Cs₂Pb₂Br₃I₃ in Cmmm, No. 65 (under biaxial strain of +0.75% in the (010) plane) was studied in LAK, where its computed Eg (direct) equals 1.997 eV. In experiments on Cs2Pb2Br3I3 (alloy, Pnma), the band gap is 2.17 eV (film, 295 K, optical absorption). Within rVV10, BN in P6₃/mmc, No. 194 (under biaxial strain of +2% in the (0001) plane) is found to have a computed Eg (direct) of 3.453 eV. Measurements on BN (hexagonal (h-BN), P63/mmc) find a smallest direct gap of 6.45 eV (film, doped, 300 K, photocurrent excitation spectroscopy). Cs₂SnBr₃I₃ in R3m, No. 160 (under biaxial strain of -2% in the (112̄0) plane) was studied in HSE06@PBE, where its computed Eg (direct) equals 1.327 eV. When unstrained Cs2SnBr3I3 (cubic, Fm-3m) is measured, the band gap is 1.43 eV. Within PBEsol, Sr₂ZrHfO₆ in P4mm, No. 99 is found to have a computed Eg (direct) of 3.671 eV. Within HSE06, Sn₂GeSiO₈ in Cmm2, No. 35 is found to have a computed Eg (direct) of 3.586 eV. Within PBEsol, BeCd2HgTe4 in Pmm2 is found to have a computed Eg (direct) of 0.587 eV. Within GW (G₀W₀@LDA), half-Heusler NbFeSb is found to have a computed Eg (direct) of 0.806 eV. Within PBE+D3, Zn₂SnGeO₆ in R3, No. 146 (at p = 4 GPa) is found to have a computed Eg (direct) of 2.110 eV. Within HSE06@PBE, Ba₂ZrSnO₆ in P4/mmm, No. 123 (at p = 6 GPa) is found to have a computed Eg (direct) of 5.380 eV. In experiments on BaZr0.5Sn0.5O3 (alloy, Pm-3m) at ambient pressure, the band gap is 4.2 eV (UV-vis diffuse reflectance at room temperature). PbMgSe₂ in R3̄m, No. 166 (at p = 1 GPa) was studied in HSE06@PBE, where its computed Eg (direct) equals 1.437 eV. rock-salt MgO (at p = 20 GPa) was studied in HSE06, where its computed Eg (direct) equals 7.621 eV. Experiment gives MgO (rock-salt, Fm-3m) at ambient pressure a band gap of 7.8 eV (approximate). InGaO3 in C2/m was studied in HSE06+D3(BJ)-ATM, where its computed Eg (direct) equals 3.170 eV. Experiment gives it a band gap of 3.3 eV (β-Ga2O3 type, approximate).